Simulation summary

Hf3ZrRu4 in C2/m, #12; HSE06 (remark: doubtful: it includes the strain energy of another functional's geometry); energy relative to the ordered Pmmm structure -0.095 meV/atom
Ag5PdAl9 in R3, #146, +3.6% biaxial strain parallel to (10-10); r²SCAN+D3(BJ)-ATM; electronic DOS in a window of about ±0.4 eV centered on the Fermi energy 0.278 states/eV per atom
RbYbBr3 in Pm-3m, #221; MACE-MPA-0 (machine-learned potential); K0 22 GPa
CaGaSn in P6_3/mmc, #194, at a pressure of 2 GPa; PBEsol; V/N 23.8 Å^3/atom
Au2Cu in Cmcm, +1% biaxial strain in the (001) plane; PET-MAD-S 1.6 (machine-learned potential); elastic strain energy 1.172 meV/atom; mean biaxial stress (tension positive) 1.177 GPa
BaWO3 in Pm-3m, #221; r2SCAN; V/N 13.3 Å^3/atom
Mg3ZnN2O in P4/mmm, #123; CHGNet 0.3.0 (machine-learned potential); elastic tensor component C44 18.94 GPa; νH 0.343; polycrystalline longitudinal sound velocity 6.078 km s⁻¹; transverse wave speed cT in a polycrystalline solid 2.969 km s⁻¹; θD from the mean sound velocity 442.8 K
Ru9Pt in P-6m2, #187, at a pressure of 2.5 GPa; PET-MAD-S 1.6 (machine-learned potential); V/N 13.6 Å^3/atom
Ni2Ge in P-62m, #189; r²SCAN+rVV10; V/N 11.6 Å^3/atom
Sn2Si4C5Ge in Pmm2, at 15 GPa; PBEsol; electronic DOS in a window of about ±0.4 eV centered on the Fermi energy 0.087 states/eV per atom
Hf2MnNi3 in R-3m, #166; r2SCAN; electronic DOS in a window of about ±0.2 eV centered on the Fermi energy 0.666 states/eV per atom; spin polarisation of the electronic states near the Fermi level -24.38 %; maximum local spin moment 3.123 μ_B
ZnTe in P6_422, #181; AM05; V/N 25.4 Å^3/atom; vs experiment: ZnTe (F-43m): volume 28.08 Å³/atom (diffraction)
AuAgBr6 in P312, #149; r2SCAN; V/N 27.8 Å^3/atom
Cd3BeS2Te2 in Pm, #6; r2SCAN; hole effective mass (harmonic mean over directions) 0.304 m0
C3H4I2O2 in P2_1/c, #14, at a pressure of 0.5 GPa; r²SCAN+D3(BJ)-ATM; hole effective mass (harmonic mean over directions) 1.992 m0
La3NbO7 in Pnma, -2.4% biaxial strain in the (100) plane; PBEsol; low-frequency dielectric constant 42.6
NpSb2 in P4/nmm, #129; PBEsol (remark: not the ground state; without LO-TO splitting); highest Γ-point phonon frequency 152 cm-1
Cs4TiVF10 in C2/m; PBEsol; maximum local spin moment 1.723 μ_B
Ca2Ir3As4 in P4mm; MACE-MPA-0 (machine-learned potential); V/N 19.4 Å^3/atom
InB2P2Sb in P3m1; PET-OMAD-S (machine-learned potential); lowest Γ-point phonon frequency excluding acoustic modes (imaginary reported as negative) 74.38 cm-1
Ni3HgAl2 in P4/mmm, #123; r2SCAN; electronic DOS in a window of about ±0.2 eV centered on the Fermi energy 0.452 states/eV per atom
V2Cu in Fmmm, #69; TPSS; electronic DOS in a window of about ±0.2 eV centered on the Fermi energy 0.822 states/eV per atom; Fermi-surface average of vF 3.363 10⁵ m/s
Co2PtNi3 in R-3m, #166; MACE-MPA-0 (machine-learned potential); formation energy from the elements -0.04 eV/atom
SrCu2SiS4 in P-42c, #112, at a pressure of 6 GPa; PBEsol; calculated lowest direct bandgap 0.958 eV; vs experiment: SrCu2SiS4 (P31) at ambient pressure: smallest direct gap 3.4 eV (powder, diffuse reflectance)
CeCoGeH in P4/nmm, #129; LDA; V/N 13.8 Å^3/atom; vs experiment: volume 15.78 Å³/atom (diffraction)
Ag2CdGeTe3S in P1, #1, P1-ordered, unlike-pair fraction 50%; r2SCAN; energy relative to the P1 ordering with 67% unlike pairs 9.094 meV/atom
NiCo2Al3 in I4/mmm, #139; PBEsol; lowest Γ-point phonon frequency excluding acoustic modes (imaginary reported as negative) 159.8 cm-1
PdFeOTe in Pmmn, #59, parallel spins; optB86b-vdW; total magnetic moment per atom 0.77 Bohr magnetons per atom
IrCo5Al6 in Cmmm, #65; PBEsol; θD from the mean sound velocity 572.9 K
ZrOsCoGa in F-43m, #216; optPBE-vdW (remark: without LO-TO splitting); highest Γ-point phonon frequency 217 cm-1
Mg3WN4 in C2/m, #12, +0.5% biaxial strain parallel to (001); HSE06; cell parameter a 8.959 Å; b 7.158 Å; unit cell dimension c 6.049 Å; mass per unit volume 5.356 g/cm^3; nearest-neighbor distance averaged over all atoms 1.954 Å; d_min(W–first shell) 1.862 Å
Li2Ti3NbO8 in P4_332, #212; r2SCAN; K0 136 GPa